Computed values

MgHf₃N₄ [I4/mmm] (+0.75% [001] uniaxial strain) was studied in r2SCAN, where its V/N equals 11 A^3/atom.
Within PET-OMat-S (machine-learned potential), Ni₃Cu₅ [P4mm] is found to have a V/N of 11 A^3/atom.
Within GFN1-xTB (tight binding), MoCu₈ [I4/mmm] is found to have a V/N of 16 A^3/atom.
Within HSE06, HfTi5C4 [P3m1] (at 4 GPa) is found to have a V/N of 12 A^3/atom.
Within r²SCAN+rVV10, C2H5NO2 [P21] (at 4 GPa) is found to have a V/N of 7 A^3/atom. Experimentally, C2H5NO2 (P21) at ambient pressure has a volume of 7.78 Å³/atom (150 K, diffraction).
Ca₂SnO₄ [I4/mmm] was studied in SevenNet-l3i5 (machine-learned potential), where its V/N equals 14 A^3/atom. Experimentally, Ca2SnO4 (Pbam) has a volume of 13.02 Å³/atom (diffraction).
ScSbS [P4/nmm] (+3% [001] uniaxial strain) was studied in PBEsol, where its V/N equals 22 A^3/atom.
urea (CH4N2O) [P-421m] (at 1 GPa) was studied in rVV10, where its V/N equals 8 A^3/atom. When CH4N2O (P-421m) at ambient pressure is measured, the volume is 9.11 Å³/atom (293 K, diffraction).